Task: estimate the DFT-LDA result for B2 ZrRu in Pm$\bar{3}$m.
Answer: lattice constant a 3.208 Å
When it is measured, a = 3.253 Å (diffraction).

Q: What does HSE06+D3 give for B2 HfCo in Pm-3m?
A: The lattice constant a is 3.159 Å.
Experiment gives HfCo (Pm-3m) a = 3.164 Å (CsCl type).

Task: estimate the DFT (PBEsol) result for BaHo$_2$ZnO$_5$ in Pnma.
Answer: lattice constant a 12.196 Å, lattice constant b 5.648 Å and lattice constant c 6.991 Å
As measured, it has a = 12.342, b = 5.712, c = 7.071 Å (diffraction, on the paper's own axes).

Task: estimate the r2SCAN meta-GGA result for orthorhombic CsPbBr$_3$ in Pnma.
Answer: lattice constant a 8.462 Å, lattice constant b 11.821 Å and lattice constant c 8.127 Å
In experiments on CsPbBr3 (Pnma), a = 8.206, b = 8.258, c = 11.757 Å (orthorhombic perovskite, 300 K, Pbnm setting, powder XRD, on the paper's own axes).